First-principles data

When scandium arsenate [No. 65] is calculated with GGA-PBEsol, the volume is 10.7 Å³ per atom.
When W<sub>4</sub>TiTa<sub>3</sub> [No. 65] is calculated with r²SCAN+D3(BJ)-ATM, the volume is 16.5 Å³ per atom.
When GeSb<sub>2</sub>S<sub>2</sub>Te<sub>2</sub> [No. 160] is calculated with rVV10, the volume is 28.4 Å³ per atom.
When AlWNb [No. 107] is calculated with r²SCAN+SOC, the volume is 16.5 Å³ per atom.
When Sc3LiIn3Si2 [P-62m] is calculated with r²SCAN+D3(BJ)-ATM+SOC, the volume is 19.1 Å³ per atom.
When AlCuIr<sub>2</sub> [No. 225] is calculated with r²SCAN, the volume is 13.2 Å³ per atom.
We ran r²SCAN on MoWSi<sub>2</sub>C<sub>4</sub> [No. 156] and found that its volume is 11.5 Å³ per atom.
We ran PET-OMat-S (machine-learned potential) on LuMgNO [P4/mmm] and found that its volume is 12.0 Å³ per atom.
When AlInZr<sub>2</sub> [No. 123] (under biaxial strain of +1% in the (100) plane) is calculated with GGA-PBEsol, the volume is 20.2 Å³ per atom.
When TaLuGe<sub>4</sub> [No. 38] is calculated with r²SCAN, the volume is 18.0 Å³ per atom.
We ran GGA-PBEsol on NbHf<sub>2</sub>N<sub>2</sub> [No. 166] and found that its volume is 13.2 Å³ per atom.
When CrTiAg<sub>2</sub>S<sub>4</sub> [No. 10] is calculated with GGA-PBEsol, the volume is 17.9 Å³ per atom.
When InSc<sub>2</sub>Al [No. 63] is calculated with GGA-PBEsol, the volume is 20.2 Å³ per atom.
When CuAl [No. 191] (+1.2% strain applied along the [1-100] axis) is calculated with r²SCAN+D4, the volume is 14.8 Å³ per atom. As measured, unstrained CuAl (C2/m) has a volume of 14.03 Å³/atom (diffraction).
We ran GGA-PBEsol on Nb<sub>2</sub>TiCN<sub>2</sub> [No. 156] and found that its volume is 10.6 Å³ per atom.
When AgCdI3 [C2/m] is calculated with r²SCAN+D3(BJ), the volume is 34.9 Å³ per atom.
We ran r²SCAN on CuCo<sub>2</sub>Nb<sub>3</sub> [No. 164] (+2% strain applied along the [11-20] axis) and found that its volume is 14.3 Å³ per atom.
When SnIn<sub>2</sub>CaO<sub>6</sub> [No. 146] (P = 9 GPa) is calculated with GGA-PBEsol, the volume is 12.3 Å³ per atom.
When Zn<sub>3</sub>Sb<sub>6</sub>Se<sub>2</sub>S [No. 8] is calculated with rVV10 (remark: doubtful: it relaxed to a cell whose proportions differ from the given one's by over 8%), the volume is 29.5 Å³ per atom.
We ran PET-OMat-S (machine-learned potential) on NiPdGe [No. 129] (+0.5% strain applied along the [110] axis) and found that its volume is 13.9 Å³ per atom.
We ran r²SCAN+rVV10 on trigonal selenium (+3% strain applied along the [0001] axis) and found that its volume is 26.5 Å³ per atom. In experiments on unstrained Se (P3121), the volume is 26.10 Å³/atom (diffraction).
When PdCsRbC<sub>2</sub> [No. 156] is calculated with GGA-PBEsol, the volume is 27.0 Å³ per atom.
We ran optB88-vdW on AuPd<sub>7</sub> [No. 225] and found that its volume is 15.8 Å³ per atom.
We ran vdW-DF2 on SnCaS<sub>3</sub> [No. 62] and found that its volume is 24.6 Å³ per atom.
When Ba<sub>2</sub>SeSI<sub>2</sub> [No. 5] is calculated with GGA-PBEsol, the volume is 36.3 Å³ per atom.
When tin disulfide [No. 60] is calculated with rSCAN, the volume is 22.3 Å³ per atom.
When AgAlO2 [P63/mmc] (-0.75% biaxial strain in the (11-20) plane) is calculated with CHGNet 0.3.0 (machine-learned potential), the volume is 11.3 Å³ per atom. In experiments on unstrained AgAlO2 (P63/mmc), the volume is 11.09 Å³/atom (diffraction).
We ran BEEF-vdW on Al<sub>3</sub>PtNb<sub>2</sub> [No. 65] and found that its volume is 16.2 Å³ per atom.
We ran AM05 on delafossite CoPtO<sub>2</sub> and found that its volume is 10.1 Å³ per atom.
We ran HSE on CuS [P42/mmc] and found that its volume is 18.2 Å³ per atom. In experiments on CuS (P63/mmc), the volume is 17.01 Å³/atom (diffraction).
When CdHgZn2S4 [P-42m] is calculated with PBEsol+D3(BJ), the volume is 21.4 Å³ per atom.
We ran r²SCAN+rVV10 on NbBaP<sub>2</sub>O<sub>8</sub> [No. 12] and found that its volume is 14.3 Å³ per atom.